Cu₁₂S₁₃Sb₄ (I4̄3m) | DFT-r2SCAN | slope of ln(magnetic moment) vs. ln(volume) 0.45 | bulk modulus of elasticity 67.4 GPa [measured: bulk modulus 56.4 GPa (cubic tetrahedrite, low-pressure region, synchrotron X-ray diffraction in diamond anvil cell)]